{"formula": "AlCuNb2", "sg": "Pmmm", "case": "(001)-plane biaxial strain: +2%", "xc": "WC", "computed energy band gap [eV]": 0.00}
{"formula": "MoHfN2", "sg": "P-6m2", "case": "-3% [1-100] uniaxial strain, lateral dimensions fixed", "xc": "LDA", "mean density of states in a window of roughly ±0.2 eV centred on E_F [states/eV per atom]": 0.263, "Fermi-surface average of v_F [10⁵ m/s]": 2.855}
{"formula": "MoSSe", "sg": "P-6m2", "case": "-0.8% biaxial strain in the (0001) plane", "xc": "MACE-MPA-0+D3(BJ) (machine-learned potential)", "average volume per atom [Å3/atom]": 18.7}
{"formula": "AuIrMo6", "sg": "Pm-3", "case": "(110)-plane biaxial strain: +2%", "xc": "r²SCAN", "mean density of states in a window of roughly ±0.2 eV centred on E_F [states/eV per atom]": 1.006}
{"formula": "MnHfSr2O6", "sg": "I4/m", "xc": "LDA", "remark": "doubtful", "directionally averaged hole effective mass (harmonic mean) [m_0]": 2.928}
{"formula": "TiHf2GeO8", "sg": "P2", "case": "ε_[001] = -1.5%, uniaxial", "xc": "r²SCAN", "average volume per atom [Å3/atom]": 12.3}
{"formula": "AuI", "sg": "Cmcm", "measured": "AuI (P42/ncm): volume 32.48 Å³/atom (diffraction)", "xc": "r²SCAN", "average volume per atom [Å3/atom]": 28.9}
{"formula": "Ga2SeS", "sg": "P63mc", "case": "-2% uniaxial strain along [1-100]", "xc": "mBJ", "average electron effective mass [m_0]": 0.53}
{"formula": "NbTaLi2O6", "sg": "R3", "case": "(0001)-plane biaxial strain: +3%", "xc": "PBE", "E_strain [meV atom⁻¹]": 19.12, "average in-plane stress (tensile positive) [GPa]": 8.433}
{"formula": "BaCu2SnSe4", "sg": "Ama2", "case": "-3% biaxial strain in the (001) plane", "xc": "PBE", "average electron effective mass [m_0]": 0.12}
{"formula": "ordered Zr0.25Ti0.75N", "sg": "Cmmm", "case": "ε_[100] = +3%, uniaxial", "xc": "CHGNet 0.3.0 (machine-learned potential)", "E_strain [meV atom⁻¹]": 4.622, "applied uniaxial stress (σ > 0 for tension) [GPa]": 4.942}
{"formula": "LiFeP", "sg": "P4/nmm", "case": "-3% uniaxial strain along [001]", "xc": "PET-MAD-S 1.6 (machine-learned potential)", "average volume per atom [Å3/atom]": 12.9}
{"formula": "Y2GeSiO7", "sg": "Pm", "case": "(001)-plane biaxial strain: +1%", "xc": "PBE", "E_strain [meV atom⁻¹]": 1.528, "average in-plane stress (tensile positive) [GPa]": 1.871}
{"formula": "C40 MoSi2", "case": "+3% biaxial strain in (0001), no Poisson relaxation", "xc": "r²SCAN", "lowest optical-branch frequency at the BZ center (negative for an imaginary mode) [cm^-1]": 193.3}
{"formula": "HfSr2SiO6", "sg": "Fm-3m", "xc": "LDA", "average electron effective mass [m_0]": 0.68}
{"formula": "PdSe2", "sg": "Pa-3", "case": "ε_[111] = -2%, uniaxial", "xc": "PW91", "mean density of states in a window of roughly ±0.4 eV centred on E_F [states/eV per atom]": 0.564}